Crystal & Space group & Case & experiment & Theory & Remark & Result \\
\hline
Ba₃Mg₂HgB₃O₉F₃ & R3, rhombohedral & - & - & SevenNet-0 (machine-learned potential) & - & formation energy per atom -2.73 eV per atom \\
GaAs & P63mc & on the lattice of InAs & unstrained GaAs (F-43m): shear modulus = 46.6 GPa; unstrained GaAs (zincblende, F-43m): Young's modulus = 120 GPa & PET-OMAD-S (machine-learned potential) & - & Voigt–Reuss–Hill shear modulus 27.77 GPa; Hill Young's modulus E_H 57.10 GPa; elastic tensor component C11 58.63 GPa; elastic tensor component C12 3.57 GPa; elastic tensor component C13 -1.60 GPa; elastic tensor component C33 63.41 GPa \\
TiVO4 & Cmmm & +3% biaxial strain in the (001) plane & - & PBE & - & magnetization M 0.17 μ_B/atom \\
NiPS3 & C2/m & +0.5% biaxial strain in the (001) plane & unstrained NiPS3 (C2/m): band gap = 1.6 eV & PBE+D3(BJ) & - & calculated minimum direct energy gap 0.731 eV \\
spinel cadmium chromite & - & - & - & HSEsol & - & highest spin magnetic moment among all atomic sites 2.488 Bohr magnetons \\
Ti₄WC₅ & R-3m, rhombohedral & - & - & LDA & - & density of electronic states g(E) within roughly 0.2 eV on either side of the Fermi level 0.256 states/eV per atom \\
PtIrGeSi & Pmn2₁, orthorhombic & - & - & PET-OMat-S (machine-learned potential) & - & formation energy per atom -0.56 eV per atom \\
BaMgTe₄ & P2₁/c, monoclinic & - & - & PBE & - & formation energy per atom -0.81 eV per atom \\
Sc₂PbZrO₆ & Pmn2₁, orthorhombic & under uniaxial strain of +1.5% in the [100] direction & - & PBE & - & longest O bond length in the first coordination shell 2.363 Å; average lateral strain -0.399 % \\
PbFCl & P6₃/mmc, hexagonal & - & PbFCl (P4/nmm): volume = 20.31 Å³/atom (diffraction) & PBE & - & atomic volume 21.9 Å³/atom \\
BiPb₂NbO₆ & Pmm2, orthorhombic & - & - & r2SCAN & - & electron band mass 0.57 m_0 \\
ordered Mg₀.₅Zn₀.₅O & P3m1, trigonal & - & - & r2SCAN & - & formation energy per atom -2.25 eV per atom \\
Sn₃PtS₈ & P-3m1, trigonal & - & - & PBE+rVV10L & doubtful: it includes the strain energy of another functional's geometry & formation energy per atom -0.45 eV per atom \\
TiMoN & I4₁md, tetragonal & -1.6% (001) biaxial strain & - & PBE & - & perpendicular strain ε_⊥ along the (001) normal 2.771 % \\
Co₂SSb₂O & Pm, monoclinic & +0.75% (010) biaxial strain & - & PBE & - & lattice constant a 4.736 Å; cell length b 3.547 Å; lattice parameter c 5.764 Å; density ρ 7.024 g/cm3; mean NN distance 2.226 Å; shortest S–X distance (X in the first shell) 2.224 Å \\
ZrCuSi₂ & P4/nmm, tetragonal & -1% (001) biaxial strain & - & PET-MAD-S 1.6 (machine-learned potential) & without LO-TO splitting & highest-frequency Γ mode without LO–TO splitting 372 cm-1 \\